Calculated properties

Ni6HfSb (P4/mmm)
functional: PET-OMat-S (machine-learned potential)
G_Hill: 78.03 GPa
Young's modulus E in the Hill approximation: 203.4 GPa
second-order elastic constant C11: 258.6 GPa
second-order elastic constant C12: 134.6 GPa
second-order elastic constant C13: 130.6 GPa
second-order elastic constant C33: 244.2 GPa

zinc-blende MgTe, +1% [110] uniaxial strain
functional: DSH
computed band gap: 3.7 eV
expt.: unstrained MgTe (zincblende, F-43m): band gap = 3.4 eV (direct, low temperature)

thortveitite-type Sc2Ge2O7 (C2/m)
functional: HSE06+BSE
binding energy of the lowest Q = 0 exciton: 0.882 eV
first bright exciton energy EX: 5.501 eV
n at 589 nm including e–h interaction: 1.958
expt.: refractive index = 1.847

AgPtCa6 (Amm2)
functional: r²SCAN
unit-cell parameter a: 9.562 Å
unit-cell parameter b: 4.168 Å
lattice parameter c: 13.02 Å
density: 3.478 g/cc
⟨dNN⟩: 3.056 Å

In5N2P2As (R3m)
functional: r²SCAN
formation energy: -0.1 eV per atom

Al2Cd2Se3Te2 (P-3m1)
functional: r²SCAN+D3(BJ)
electron effective mass: 0.34 m0

MgNi2P2 (Fmmm)
functional: OFR2
mean atomic volume: 13 A^3/atom

NiMgSi (P4/nmm)
functional: r²SCAN
mean atomic volume: 15 A^3/atom

InGaNSb (P21/m)
functional: optB86b-vdW
density of states N(E) averaged over approximately EF ± 0.2 eV: 0.258 states/eV per atom

VZr2C (P-6m2)
functional: r²SCAN
computed band gap: 0.0 eV

CuLu3O6 (P-1), +1% [100] uniaxial strain
functional: PBEsol
E_strain: 0.630 meV atom⁻¹
uniaxial tensile stress (negative in compression): 1.665 GPa

CoSiO3 (Pmma)
functional: PBEsol+DMFT
largest screened d-shell local moment in the paramagnetic phase: 2.885 Bohr magnetons
highest instantaneous on-site magnetic moment of the d electrons: 2.909 Bohr magnetons

GaAl2NP2 (Imm2)
functional: LDA
remark: doubtful: it includes the strain energy of another functional's geometry
formation energy: -0.7 eV per atom

CrAu5 (Cmmm), -2.25% biaxial strain in the (001) plane, other dimensions held
functional: MACE-MPA-0 (machine-learned potential)
highest zone-center phonon frequency of the computed cell: 192.2 cm⁻¹
E_strain: 17.23 meV atom⁻¹
mean in-plane stress σ∥ (positive = tensile): -7.391 GPa

BAl6P6As (R3m)
functional: HSE06
mean atomic volume: 20 A^3/atom

Ru2Ti2CN (Imm2)
functional: HSE12s+SOC
density of states N(E) averaged over approximately EF ± 0.2 eV: 0.459 states/eV per atom

BiInRb2Cl6 (R3)
functional: r²SCAN
harmonic average of the effective mass of holes over crystal directions: 0.348 m0

AgAuCl6 (P312)
functional: HSE06
computed direct band gap: 0.911 eV
harmonic average of the effective mass of holes over crystal directions: 0.841 m0

Sc3In3TiSe8 (R-3m)
functional: PET-OMAD-S+D3(BJ) (machine-learned potential)
B0: 44 GPa

Sr3PbSe4 (P4/mmm), +1% biaxial strain in the (001) plane
functional: PBEsol
computed direct band gap: 1.244 eV

Ca3S2Se (P-3m1)
functional: PBEsol
formation energy: -2.1 eV per atom

Pt4Mo (I4/m), biaxially strained by +1% in the (001) plane
functional: BLYP
density of states N(E) averaged over approximately EF ± 0.2 eV: 1.032 states/eV per atom
E_strain: 2.694 meV atom⁻¹
mean in-plane stress σ∥ (positive = tensile): 2.610 GPa

PdTaGe (P-6m2)
functional: PBEsol
electron-phonon resistivity at 300 K: 48 μΩ cm

MgCN2 (R-3m)
functional: LDA
mean atomic volume: 10 A^3/atom

Pd2Pt2Co (I4mm), constrained to the CoPt2Ni2 lattice
functional: EAM (force field)
lowest optical phonon frequency at Γ (imaginary shown as negative): 87.76 cm⁻¹

RbSnInBr4Cl2 (C2), -1.6% biaxial strain in the (001) plane
functional: r²SCAN
unit-cell parameter a: 7.013 Å
unit-cell parameter b: 12.69 Å
lattice parameter c: 7.505 Å
density: 3.534 g/cc
⟨dNN⟩: 2.721 Å
minimum first-shell distance around Rb: 3.262 Å

AlLiCs2Cl6 (Fm-3m), at 0.5 gigapascals
functional: PBE0-1/3
computed band gap: 6.8 eV

IrSF (P3m1)
functional: vdW-DF-C09
harmonic average of the effective mass of holes over crystal directions: 0.648 m0
G_Hill: 43.68 GPa
Young's modulus E in the Hill approximation: 111.3 GPa
second-order elastic constant C11: 234.2 GPa
second-order elastic constant C12: 79.18 GPa

GaNi2Y (P6_3/mmc)
functional: LAK
remark: doubtful: it includes the strain energy of another functional's geometry
formation energy: -0.5 eV per atom

Cs5HBr3F (Cm)
functional: PBEsol
mean atomic volume: 39 A^3/atom

Nb2Sc5O12 (C2/m), biaxially strained by -1.5% in the (100) plane
functional: r²SCAN
longest center-to-vertex distance in the Sc coordination polyhedron: 2.404 Å
strain perpendicular to the (100) plane: 1.405 %

rock-salt InP (Fm-3m), -1.5% [111] uniaxial strain
functional: revTPSS
mean atomic volume: 20 A^3/atom
expt.: unstrained InP (F-43m): volume = 25.27 Å³/atom (diffraction)